HSE06 gives Sn5Si7 (space group P3m1) a theoretical minimum vertical band gap of 0.354 eV.
WC predicts that ordered Ta0.25Nb0.75W (space group Cmmm) (+6.75% shear deformation between [001] and [010]) has a near-Fermi-level density of states (DOS, window half-width ≈ 0.2 eV) of 0.689 states/eV per atom.
WC gives ZrPbO3 (space group Amm2) ((001)-plane biaxial strain: +1.6%, cell clamped out of plane) a theoretical minimum vertical band gap of 2.804 eV.
PET-OMAD-S (machine-learned potential) gives hcp Mg (space group P63/mmc) (+3% biaxial strain in the (10-10) plane) (remark: without LO-TO splitting) a top zone-centre optical mode of 236 cm-1. In the lab, unstrained Mg (hcp, P63/mmc) shows a highest zone-centre phonon of 7.23 THz (290 K, Γ3+ mode, from force-constant fit to measured phonon data).
PBE gives MoTiN2 (space group P-3m1) (15 GPa) a frequency of the lowest Γ-point optical mode (negative values denote imaginary frequencies) of 242.3 cm-1.
PET-OMAD-S (machine-learned potential) predicts that Ta2As3 (space group Pnma) (remark: without LO-TO splitting) has a top zone-centre optical mode of 266 cm-1.
r²SCAN gives TaSiGe (space group F222) a near-Fermi-level density of states (DOS, window half-width ≈ 0.2 eV) of 0.240 states/eV per atom.
HSE06 gives ordered Sb2Se0.5Te2.5 (space group P1) (biaxial ε∥ = -0.5%, (010) plane) a theoretical energy gap of 0.3 eV.
PBE predicts that Al2Y2BN5 (space group R3m) has a volume of 13 A^3/atom.
PBE gives vacancy-ordered double perovskite HfCs2I6 a volume of 48 A^3/atom. In experiments on HfCs2I6 (Fm-3m), the volume is 43.46 Å³/atom (diffraction).
r2SCAN+rVV10 gives ZrTe2 (space group P-3m1) (remark: without LO-TO splitting) a top zone-centre optical mode of 216 cm-1.
PBE+U+D3(BJ)-ATM predicts that Sn3ZnO4 (space group I4mm) (uniaxial [001] strain of +2%, laterally clamped) has a hole conductivity effective mass (directional harmonic mean) of 1.165 m0, a strain energy per atom of 0.662 meV per atom and a tension-positive uniaxial stress of 0.578 GPa.
revPBE+D3 gives wurtzite ZnS (biaxial ε∥ = +1%, (10-10) plane) a volume of 20 A^3/atom. When unstrained ZnS (P63mc) is measured, the volume is 19.81 Å³/atom (diffraction).
PBEsol predicts that HfSnO4 (space group P-421m) has a volume of 12 A^3/atom.
PBEsol gives MgZnO2 (space group P4/mmm) (-1.5% uniaxial strain along [110]) a volume of 10 A^3/atom.
PET-OMat-S (machine-learned potential) predicts that CrHfN2 (space group P-6m2) has an isotropic shear modulus μ (Hill approximation) of 153.4 GPa, a VRH Young's modulus of 390.6 GPa, a c11 of 427.7 GPa, a c12 of 161.4 GPa, a c13 of 192.8 GPa and a c33 of 720.0 GPa.
PBEsol gives ordered Cs0.75Rb0.25 (space group Fm-3m) (biaxial ε∥ = +2%, (111) plane) an a of 11.89 angstrom, a crystal density of 1.915 g/cc, a mean distance to the closest neighbouring atom of 5.051 angstrom, a smallest first-neighbour distance of cesium of 5.047 angstrom, a maximum first-shell Cs–neighbour separation r_max of 5.181 angstrom and a relative change in the (111) interplanar spacing of -0.711 %.
r²SCAN predicts that MnMg3O4 (space group C2/m) (+1.5% uniaxial deformation along [001]) has a net magnetization of 0.0 Bohr magnetons per atom.
PET-OMat-S (machine-learned potential) predicts that Al3In3N5P (space group P3m1) has a volume of 14 A^3/atom.
PBEsol predicts that Ti2LaKO6 (space group Pmm2) has a volume of 12 A^3/atom.
PET-MAD-S 1.6 (machine-learned potential) predicts that GaAlN2 (space group R3m) has a c44 of 104.1 GPa.
PBE+D3(BJ) predicts that B2NSb (space group Amm2) has a near-Fermi-level density of states (DOS, window half-width ≈ 0.4 eV) of 0.226 states/eV per atom.
PET-MAD-S 1.6+D3(BJ) (machine-learned potential) predicts that Mo2S2SeTe (space group P3m1) (uniaxial [0001] strain of +2%, laterally clamped) has a frequency of the lowest Γ-point optical mode (negative values denote imaginary frequencies) of 25.06 cm-1.
PET-OMat-S (machine-learned potential) predicts that NbTa2P3 (space group P-62m) has a formation energy per atom of -0.3 eV/atom.